We ran DFT (PBEsol) on ordered Ta$_{0.5}$Nb$_{0.5}$P (space group Pc) (+0.75% biaxial strain in the (001) plane) and found that its cell parameter a is 4.725 Å, its length of lattice vector b is 4.726 Å, its cell parameter along the c axis is 6.087 Å, its theoretical density is 8.902 g/cc, its average nearest-neighbour interatomic distance is 2.518 Å and its minimum distance from Nb to its nearest neighbors is 2.517 Å.
When monoclinic ReMo₂TaS₈ (space group P2/m, #10) (at 1.5 GPa) is calculated with r2SCAN+D3(BJ), the cell parameter a is 5.557 Å, the length of lattice vector b is 3.214 Å, the cell parameter along the c axis is 11.94 Å, the theoretical density is 6.424 g/cc, the average nearest-neighbour interatomic distance is 2.412 Å and the minimum distance from S to its nearest neighbors is 2.398 Å.
When 312 MAX phase Ti$_{3}$C$_{2}$Ge (+1.6% biaxial strain in the (0001) plane) is calculated with DFT (PBEsol), the cell parameter a is 3.116 Å, the cell parameter along the c axis is 17.55 Å, the theoretical density is 5.405 g/cc, the average nearest-neighbour interatomic distance is 2.216 Å, the minimum distance from Ge to its nearest neighbors is 2.735 Å and the longest Ge bond length in the first coordination shell is 3.116 Å. When unstrained Ti3C2Ge (P63/mmc) is measured, a = 3.07, c = 17.76 Å and the density is 5.55 g/cm³ (theoretical density from lattice parameters).
When Gd$_{2}$Ir$_{3}$Ga$_{9}$ (space group Cmcm) is calculated with PBE+U, the cell parameter a is 13.16 Å, the length of lattice vector b is 7.633 Å and the cell parameter along the c axis is 9.560 Å.
We ran DFT (r2SCAN) on LiNbSe$_{3}$ (space group R$\bar{3}$c) (at 4 GPa) and found that its cell parameter a is 6.680 Å, its cell parameter along the c axis is 16.61 Å, its theoretical density is 5.228 g/cc, its average nearest-neighbour interatomic distance is 2.470 Å, its minimum distance from Li to its nearest neighbors is 2.454 Å and its longest Li bond length in the first coordination shell is 2.454 Å.
When ordered Sr$_{0.5}$Ca$_{0.5}$O (space group R$\bar{3}$m) is calculated with DFT (PBE), the cell parameter a is 3.544 Å, the cell parameter along the c axis is 17.40 Å, the theoretical density is 4.203 g/cc, the average nearest-neighbour interatomic distance is 2.485 Å, the minimum distance from Sr to its nearest neighbors is 2.555 Å and the longest Sr bond length in the first coordination shell is 2.555 Å.
When SnFeGe (space group Ima2) (no spin) is calculated with DFT (PBE), the cell parameter a is 5.243 Å, the length of lattice vector b is 6.134 Å, the cell parameter along the c axis is 6.110 Å, the theoretical density is 8.355 g/cc and the average nearest-neighbour interatomic distance is 2.612 Å.
When KLaNb2O6 (space group P4/mmm) is calculated with DFT (PBE), the cell parameter a is 4.070 Å, the cell parameter along the c axis is 8.042 Å, the theoretical density is 5.730 g/cc, the average nearest-neighbour interatomic distance is 2.182 Å, the minimum distance from O to its nearest neighbors is 2.001 Å and the longest O bond length in the first coordination shell is 2.042 Å.
We ran DFT (LDA) on Ti$_{2}$Nb$_{3}$N$_{5}$ (space group P$\bar{6}$m2) (+0.8% biaxial strain in the (0001) plane) and found that its cell parameter a is 2.920 Å, its cell parameter along the c axis is 13.79 Å, its theoretical density is 7.251 g/cc, its average nearest-neighbour interatomic distance is 2.169 Å, its minimum distance from Ti to its nearest neighbors is 2.135 Å and its longest Ti bond length in the first coordination shell is 2.171 Å.
We ran DFT (r2SCAN) on PtHgIn (space group P3m1) (-3.6% biaxial strain in the (0001) plane) and found that its cell parameter a is 4.406 Å, its cell parameter along the c axis is 11.71 Å, its theoretical density is 12.92 g/cc, its average nearest-neighbour interatomic distance is 2.746 Å, its minimum distance from Hg to its nearest neighbors is 2.746 Å and its longest Hg bond length in the first coordination shell is 3.358 Å.
When Ti3SiO8 (space group C2/m) is calculated with DFT (PBE), the cell parameter a is 9.038 Å, the length of lattice vector b is 5.826 Å, the cell parameter along the c axis is 4.553 Å, the theoretical density is 4.151 g/cc, the average nearest-neighbour interatomic distance is 1.866 Å and the ∠(a, c) of the conventional cell is 90.15 deg.
We ran DFT (PBE) on RuCoNiSi$_{6}$ (space group P3m1) and found that its cell parameter a is 3.860 Å, its cell parameter along the c axis is 9.602 Å, its theoretical density is 5.190 g/cc, its average nearest-neighbour interatomic distance is 2.338 Å, its minimum distance from Ru to its nearest neighbors is 2.396 Å and its longest Ru bond length in the first coordination shell is 2.514 Å.
We ran DFT (PBE) on MgNiFe4O8 (space group R3m) (at 3 GPa) and found that its cell parameter a is 5.939 Å, its cell parameter along the c axis is 14.45 Å, its theoretical density is 4.902 g/cc, its average nearest-neighbour interatomic distance is 1.941 Å, its minimum distance from Ni to its nearest neighbors is 2.031 Å and its longest Ni bond length in the first coordination shell is 2.079 Å.
We ran DFT (PBEsol) on disilicon dinitride oxide (space group Cmc2$_{1}$) (+1.2% biaxial strain in the (001) plane) and found that its cell parameter a is 9.038 Å, its length of lattice vector b is 5.587 Å, its cell parameter along the c axis is 4.849 Å, its theoretical density is 2.717 g/cc, its average nearest-neighbour interatomic distance is 1.676 Å and its minimum distance from Si to its nearest neighbors is 1.641 Å. As measured, Si2N2O (Cmc21) has a = 8.872, b = 5.492, c = 4.849 Å (diffraction, on the paper's own axes). As measured, unstrained Si2N2O (sinoite, Cmc21) has a density of 2.84 g/cm³.
We ran DFT (PBE) on ordered Ta$_{0.5}$Nb$_{0.5}$C (space group P$\bar{6}$) (at 4 GPa) and found that its cell parameter a is 5.264 Å, its cell parameter along the c axis is 6.007 Å, its theoretical density is 10.30 g/cc, its average nearest-neighbour interatomic distance is 2.159 Å, its minimum distance from Nb to its nearest neighbors is 2.146 Å and its longest Nb bond length in the first coordination shell is 2.192 Å.
We ran DFT (PBE) on LaInSb (space group I4$_{1}$md) (at 1 GPa) and found that its cell parameter a is 4.322 Å, its cell parameter along the c axis is 19.87 Å, its theoretical density is 6.721 g/cc, its average nearest-neighbour interatomic distance is 3.042 Å, its minimum distance from In to its nearest neighbors is 2.906 Å and its longest In bond length in the first coordination shell is 3.023 Å.